Computed values

We ran r²SCAN on tetragonal Fe6CoPt2Ni (P4mm, no. 99) and found that its DOS within ~0.2 eV of EF is 0.612 states/eV per atom, its spin polarisation near the Fermi level is -58.73 % and its maximum atom-resolved spin moment is 3.324 μB.

When the rhombohedral SnGe3Se3Te (11-20) surface (R3m, no. 160) (10.1 Å thick) is calculated with r²SCAN, the ionisation energy is 4.97 eV.

We ran SOGGA on the trigonal CaPb2Te3 (10-10) surface (P-3m1, no. 164) (11.8 Å thick) and found that its E_vac − E_CBM is 3.96 eV.

We ran r²SCAN on a neutral germanium vacancy in tetragonal Ba4GeP (P4/mmm, no. 123) (24-atom cell, μi = μi(pure element)) and found that its energy of formation is 2.47 eV.

We ran DFT-LDA on a 2D form of orthorhombic SnTeS4 (Pmn2_1, no. 31) (2 ML) and found that its harmonic mean of the directional hole effective masses is 0.541 m0.

When Bi substituting for Si (next to 2 Co and 2 Ni) in Co3NiSi8 (P4/mmm) (1 in 32) is calculated with r2SCAN-L (remark: doubtful: it includes the strain energy of another functional's geometry), the energy of substitution is 3.22 eV.

We ran rVV10 on monoclinic Ni2CuTe2S4 (Cm, no. 8) (remark: doubtful: the cell and its end members may not have kept one structure) and found that its Ni2CuTe6–Ni2CuS6 mixing energy (C2/m endmembers as reference) is 31.68 meV per atom.

When the cubic Nb2VMo (110) surface (Fm-3m, no. 225) (4.5 Å thick) is calculated with SevenNet-0 (machine-learned potential), the surface energy γ is 2.40 J/m2.

We ran DFT-LDA on Co substituting for Ni (site 4 of 4) in TiMoNi4Si9 (Cm) (1 in 12) and found that its DOS within ~0.4 eV of EF is 0.422 states/eV per atom.

When a bismuth substitutional on silicon (4-fold site) in orthorhombic SnSi3CGe3 (Amm2, no. 38) (1 in every 12 substituted) is calculated with MS-PBEl, the DOS within ~0.4 eV of EF is 0.267 states/eV per atom.

We ran HSE on KSnF3 (R-3) and found that its mean atomic volume is 20.5 Å^3/atom. When KSnF3 (P-1) is measured, the volume is 19.00 Å³/atom (293 K, diffraction).

We ran vdW-DF2 on a sheet of SrGe2I6 (C2/m) (1 layer) and found that its ionisation energy is 6.47 eV.

When orthorhombic Mg4BeZnS4Se2 (Amm2, no. 38) is calculated with HSE (remark: doubtful: it includes the strain energy of another functional's geometry), the Mg2ZnS2Se–Mg2BeS2Se mixing energy (I4mm endmembers as reference) is 1.562 meV per atom.

We ran GGA-PBEsol on a slab model of the (10-11) surface of CoNi2Al2 (thickness t ≈ 9 Å (ordered-cell indices)) (remark: doubtful) and found that its spin polarisation near the Fermi level is -11.08 %.

We ran DFT-LDA on a phosphorus substitutional on sulfur (site 1 of 2) in orthorhombic arsenic monosulfide (P2_12_12_1, no. 19) (1 in every 16 substituted) and found that its net magnetic moment of the simulation cell (spin only) is 1 μB and its maximum atom-resolved spin moment is 0.688 μB.

When a sheet of TaSe3 (P21/m) (1 layer) is calculated with rev-vdW-DF2, the DOS within ~0.2 eV of EF is 0.123 states/eV per atom.

When a neutral W-on-Cr antisite in CrV2WN4 (P-6m2) (32-atom cell, from the pure elements) is calculated with GGA-PBEsol, the energy of formation is 0.32 eV.

When the cubic Pd3In (311) surface (Pm-3m, no. 221) (7.2 Å thick) is calculated with vdW-DF-C09, the DOS within ~0.2 eV of EF is 0.768 states/eV per atom.

We ran HSE on a neutral Ga vacancy (site 1 of 6) in InGa6Sb7 (P1) (28-atom cell, from the pure elements) (remark: doubtful: it includes the strain energy of another functional's geometry) and found that its energy of formation is 2.86 eV.

When the (101) surface of Y3RuAu2 (P4/mmm) (9.9 Å film) is calculated with GGA-PBEsol, the DOS within ~0.2 eV of EF is 0.743 states/eV per atom.

We ran GGA-PBEsol on Sr2BiF2 (I4/mmm) and found that its lowest optical-branch frequency at the BZ center (negative for an imaginary mode) is 71.48 cm⁻¹.

When tetragonal Pd7SnGe2 (I4/mmm, no. 139) is calculated with mBEEF (remark: doubtful: it includes the strain energy of another functional's geometry), the heat of formation is -0.61 eV per atom.

We ran GGA-PBEsol on tetragonal KTlTe2 (I4/mcm, no. 140) and found that its c44 is 5.48 GPa, its VRH Poisson's ratio is 0.297, its speed of sound (longitudinal, polycrystalline) is 2.215 km/s, its aggregate shear-wave velocity VS is 1.191 km/s and its Debye temperature from elastic wave velocities is 122.7 K.

We ran GGA-PBEsol on a lead substitutional on tin in orthorhombic ZnGa2SnN4 (Pmm2, no. 25) (1 in every 4 substituted) and found that its energy of substitution is 1.92 eV.